First-principles data

Task: estimate the MACE-MPA-0 (machine-learned potential) result for Sr2AuN (space group R-3m).
Answer: formation energy -0.64 eV per atom

Task: estimate the DFT-HSE06 result for BaCaBiPO6 (space group R3).
Answer: formation energy -2.16 eV per atom

Task: estimate the DFT (LDA) result for Ag2AsS3 (space group Imm2).
Answer: formation energy -0.16 eV per atom

Q: What does optB88-vdW give for AgSn2Sb3 (space group Cc) (remark: doubtful: it includes the strain energy of another functional's geometry)?
A: The formation energy is 0.08 eV per atom.

Q: What does DFT-PBEsol give for Cd2MgSe2Te (space group Immm)?
A: The formation energy is -0.61 eV per atom.

Task: estimate the rev-vdW-DF2 result for Ag2HgSiS2Se2 (space group C2).
Answer: formation energy -0.31 eV per atom

Q: What does PET-MAD-S 1.6 (machine-learned potential) give for TiRhPt (space group P63/mmc)?
A: The formation energy is -0.86 eV per atom.

Q: What does DFT (LDA) give for InGeS3 (space group P-31m) (remark: doubtful: it includes the strain energy of another functional's geometry)?
A: The formation energy is -0.52 eV per atom.

Task: estimate the DFT-PBEsol result for SrSn2Sb2 (space group R-3m).
Answer: formation energy -0.34 eV per atom

Task: estimate the r2SCAN+D3(BJ) result for NiAgC4N4 (space group Cmcm).
Answer: formation energy 0.49 eV per atom

Task: estimate the GAM result for NaK3S2 (space group P-4m2).
Answer: formation energy -0.88 eV per atom

Q: What does DFT-PBEsol give for CsNaWCl6 (space group P312)?
A: The formation energy is -1.31 eV per atom.

Q: What does DFT (LDA) give for Hf2S3Te (space group P3m1) (remark: doubtful: it includes the strain energy of another functional's geometry)?
A: The formation energy is -1.46 eV per atom.

Task: estimate the optPBE-vdW result for Cu2AuIn (space group P4/mmm).
Answer: formation energy -0.03 eV per atom

Q: What does DFT-HSE06 give for Mo4Al3Pt (space group Fmm2) (remark: doubtful: it includes the strain energy of another functional's geometry)?
A: The formation energy is -0.26 eV per atom.

Q: What does DFT-PBEsol give for In2Ga3AsSb4 (space group Imm2)?
A: The formation energy is -0.11 eV per atom.

Task: estimate the RPA@r2SCAN result for RbNa2H3 (space group Immm).
Answer: formation energy -0.30 eV per atom

Q: What does DFT-PBEsol give for Nb4GePN2 (space group P-6m2)?
A: The formation energy is -0.94 eV per atom.

Task: estimate the DFT-PBEsol result for Cs3AuI2 (space group I4/mmm).
Answer: formation energy -1.17 eV per atom

Q: What does SG4 give for Ti6NbV2Zn3 (space group Cmmm)?
A: The formation energy is -0.08 eV per atom.

Task: estimate the DFT-PBEsol result for La2YSnN (space group P4/mmm).
Answer: formation energy -1.08 eV per atom

Task: estimate the DFT-PBEsol result for Ga4AsSb3 (space group I-42m).
Answer: formation energy -0.16 eV per atom

Q: What does DFT-HSE06 give for ZrAgZn4 (space group F-43m)?
A: The formation energy is -0.05 eV per atom.

Q: What does r2SCAN+D3(BJ) give for W2TiS5Te (space group Cm)?
A: The formation energy is -0.96 eV per atom.

Q: What does r2SCAN+SOC give for Ca2MgZnGa4Al2 (space group C222)?
A: The formation energy is -0.42 eV per atom.

Task: estimate the DFT-PBEsol result for AlInGa2S4Se2 (space group P1) (remark: doubtful: it relaxed to a cell whose proportions differ from the given one's by over 8%).
Answer: formation energy -0.69 eV per atom

Q: What does AM05 give for LaSeF (space group R-3m) (remark: doubtful: it includes the strain energy of another functional's geometry)?
A: The formation energy is -2.94 eV per atom.

Task: estimate the DFT (LDA) result for B2 PtAl.
Answer: formation energy -0.96 eV per atom
Experimentally, PtAl (P213) has a formation enthalpy of -199.9 kJ/mol (quoted from the de Boer and Pretorius compilations).

Q: What does DFT-r2SCAN give for Ba2Sc2O5 (space group P4/mmm)?
A: The formation energy is -3.43 eV per atom.

Task: estimate the WC result for SnS2 (space group Pbcn) (remark: doubtful: it includes the strain energy of another functional's geometry).
Answer: formation energy -0.28 eV per atom
Experimentally, SnS2 (P-3m1) has a formation enthalpy of -154 kJ/mol, or -0.532 eV/atom (298 K).

Q: What does MACE-MPA-0 (machine-learned potential) give for TaW2Si6 (space group C222)?
A: The formation energy is -0.36 eV per atom.

Q: What does DFT-r2SCAN give for W3Ru (space group Immm)?
A: The formation energy is 0.16 eV per atom.